First-principles data

tetragonal V2GaSn in P4/mmm
functional: r²SCAN
E_hull (compound itself excluded from the hull): 122 meV per atom
cohesion energy: 3.95 eV atom⁻¹
total density of states (TDOS) at E_F: 0.46 per eV per atom

monoclinic LaTi3O6 in Cc
functional: r²SCAN+U
V/N: 13.0 Å3/atom

rhombohedral lanthanum cobaltite
functional: r²SCAN+U
formation energy per atom: -2.55 eV atom⁻¹
observed: formation enthalpy = -1232 kJ/mol (powder, 298.15 K, acid solution calorimetry)

cubic V3In in Pm-3n
functional: the learned potential PET-OMATPES, at its own relaxed structure and not DFT's
volume V after geometry optimisation with a machine-learned force field: 15.13 Å3/atom
ML-potential energy of formation for structures optimised with the same potential: 0.074 eV atom⁻¹
ΔE_MLIP vs. competing phases (all phases MLIP-relaxed): 74 meV per atom

Ba3Cu2Ga in Cmcm
functional: r²SCAN
crystal density: 4.47 g/cm³
E_hull (compound itself excluded from the hull): 19 meV per atom
cohesion energy: 2.96 eV atom⁻¹
total density of states (TDOS) at E_F: 0.65 per eV per atom

Mg3TiO5 in P3
functional: r²SCAN
formation energy per atom: -3.06 eV atom⁻¹

rhombohedral Fe8Al(12-32) surface in R-3
functional: r²SCAN
work function Φ: 3.78 eV

MgSO3·5H2O in P1
functional: r²SCAN+rVV10
V/N: 8.6 Å3/atom